According to r²SCAN, K3Mn2F7 (space group I4/mmm) has a net spin moment of 0.0 μB per atom.

According to GGA-PBEsol, HFeSe2 (space group Pnnm) (ε_biax = +2.4% in the (001) plane, all other strains zero) has a net spin moment of 0.2 μB per atom.

According to PBE+U, V2Ti2O7 (space group Ima2) has a net spin moment of 0.4 μB per atom.

At the r²SCAN level, PdPtNi6 (space group P4/mmm) shows a net spin moment of 0.7 μB per atom.

According to LDA, LaBiFe2O6 (space group R3) has a net spin moment of 0.0 μB per atom.

At the WC level, CuO2 (space group Fd-3m) (remark: doubtful: the run may have ended in a false, metastable or unconverged electronic or spin state) shows a net spin moment of 0.0 μB per atom.

At the revPBE level, Mg2Mn4S5Se (space group P3m1) shows a net spin moment of 1.7 μB per atom.

When Ni0.5Pt0.5 (alloy, Fm-3m) is measured, the saturation moment per atom is 0.22 μB (average moment per atom). According to LDA, NiPt (space group R-3m) has a net spin moment of 0.5 μB per atom.

According to PW91, rutile VO2 has a net spin moment of 0.3 μB per atom.

At the GGA-PBEsol level, HgBa2CoO4 (space group P4/mmm) (+1.5% [100] uniaxial strain) shows a net spin moment of 0.2 μB per atom.

At the GGA-PBE level, Fe2CoNi (space group Pmmm) shows a net spin moment of 1.8 μB per atom.

At the GGA-PBE level, cubic CaRuO3 (with the lattice vectors of SrRuO3) shows a net spin moment of 0.4 μB per atom.

According to PBE+U, SbFeNi2O6 (space group P2_1/c) has a net spin moment of 0.1 μB per atom.

According to GGA-PBE, LaVO3 (space group Pnma) (spins alternating (110) planes) has a net spin moment of 0.0 μB per atom.

At the TPSS level, H4CoO2BrCl (space group Cm) (moments aligned ferromagnetically) shows a net spin moment of 0.3 μB per atom.

At the r²SCAN level, MnFeTa2O8 (space group Cm) shows a net spin moment of 0.1 μB per atom.

At the GGA-PBEsol level, Pb2TiRuO6 (space group I4/m) shows a net spin moment of 0.2 μB per atom.

At the TPSS level, MnCoPt2Ni4 (space group Pmm2) shows a net spin moment of 1.1 μB per atom.

Measurements on Ni2MnGa (Fm-3m) find a saturation moment per atom of 1.04 μB. At the GGA-PBE level, cubic Heusler Ni2MnGa shows a net spin moment of 1.0 μB per atom.

According to PW91, AuCrS2 (space group R3m) has a net spin moment of 0.8 μB per atom.

Experimentally, BiFeO3 (perovskite) has a saturation moment per atom of 0.01 μB (in a saturating field, 5 K, weak ferromagnetism of canted antiferromagnet, epitaxial film, SQUID magnetometry). According to GGA-PBEsol, BiFeO3 (space group R3m) (at 4 gigapascals) has a net spin moment of 0.5 μB per atom.

According to GGA-PBE, ordered Hf0.5Ti0.5FeH (space group Amm2) ((001) in-plane biaxial strain of -1.6%) (remark: doubtful) has a net spin moment of 0.1 μB per atom.

According to GGA-PBEsol, CrPd3Co2O6 (space group C2/m) has a net spin moment of 0.2 μB per atom.

According to GGA-PBEsol, Mn2CoAgSb2 (space group R3m) has a net spin moment of 1.3 μB per atom.